First-principles data

We ran r²SCAN on Al$_3$NbO$_4$(PO$_4$)$_2$ (No. 2) and found that its volume is 11.3 Å³ per atom. When CaMg9Si10As20 (I-4) is calculated with r²SCAN, the electronic permittivity by r2SCAN is 8.71. When alpha-Al$_2$S$_3$ (No. 169) is calculated with HSE, the computed band gap is 3.92 eV. In the lab, Al2S3 (P61) shows a band gap of 4.1 eV (α, 300 K). When Zr7As8 (Fm-3m) is calculated with r²SCAN, the shear modulus is 66 GPa and the Young's modulus is 164 GPa. We ran r²SCAN on Li$_3$Ca$_3$Pr$_3$Mg$_{17}$Zn$_3$ (No. 160) (remark: 4f moments left out; the magnetic order is undecided) and found that its largest atomic moment is 0.06 μB, its magnetisation is 0.01 T, its size of the spin polarisation at Fermi level is 3 % and its lead of parallel spins over the best other order is 0.0 meV per magnetic atom. When a (10$\bar{1}$0)-oriented surface of ZrSe$_2$ (No. 194) is calculated with r²SCAN, the surface energy is 0.63 J/m². When SiC (No. 184) is calculated with HSE, the volume is 12.7 Å³ per atom. In the lab, SiC (27-layer polytype, R3m) shows a volume of 10.34 Å³/atom (diffraction). We ran r2SCAN+U on Ba11BiCu6W6O36 (P1) and found that its computed band gap is 0.32 eV. We ran r2SCAN+rVV10 on TiNb$_3$S$_6$ (No. 51) and found that its bulk modulus is 99 GPa. When a (100)-oriented surface of CuIn$_2$Sn$_2$ (No. 100) is calculated with r²SCAN, the surface energy is 0.43 J/m². We ran r2SCAN+rVV10 on a (101)-oriented surface of CeZnAsN (No. 129) and found that its surface energy is 1.12 J/m². When NiPd$_5$Zn$_2$ (No. 47) is calculated with r²SCAN, the density is 10.73 g/cm³, the energy above competing phases is 47 meV/atom, the cohesive energy is 3.83 eV/atom and the states at Fermi level is 0.55 per eV per atom. When Ni4VW3O16 (C2) is calculated with r²SCAN, the density is 7.36 g/cm³, the energy above competing phases is 32 meV/atom and the cohesive energy is 5.80 eV/atom. When Ti$_4$TaNbO$_{13}$ (No. 10) is calculated with r²SCAN, the shear modulus is 71 GPa and the Young's modulus is 190 GPa. When KSr$_2$Y$_2$Ge$_2$O$_8$(AsO$_4$) (No. 142) is calculated with HSE, the computed band gap is 4.99 eV. When GaS (R3m) is calculated with r²SCAN, the volume is 22.6 Å³ per atom. In experiments on GaS (P63/mmc), the volume is 21.57 Å³/atom (diffraction). We ran r2SCAN+rVV10 on GeSi$_3$C$_4$ (No. 186) and found that its magnetic moment is 0.00 μB per atom. We ran r²SCAN on Ti$_2$WReC$_4$ (No. 187) (spin polarization neglected) and found that its formation energy is -0.47 eV per atom. We ran r²SCAN on CaIrO$_3$ (No. 11) and found that its shear modulus is 77 GPa and its Young's modulus is 201 GPa. When CaCoN (No. 131) is calculated with r²SCAN, the volume is 14.9 Å³ per atom. We ran r2SCAN+rVV10 on Li$_3$TlGa$_2$O$_6$ (No. 36) and found that its volume is 11.2 Å³ per atom. When Y$_3$Al$_3$V$_2$O$_{12}$ (No. 230) is calculated with HSE, the computed band gap is 3.23 eV. We ran r²SCAN on the (100) surface of MgAl2O4 spinel (Fd-3m) (remark: may be polar) and found that its surface energy is 2.49 J/m². When MgAl2O4 (spinel, Fd-3m) is measured, the mean surface energy is 1.8 J/m² (surface enthalpy, derived indirectly, oxide melt solution calorimetry). We ran r2SCAN+rVV10 on a (001)-oriented surface of I-Cu$_2$WSe$_4$ and found that its ionization energy is 5.43 eV.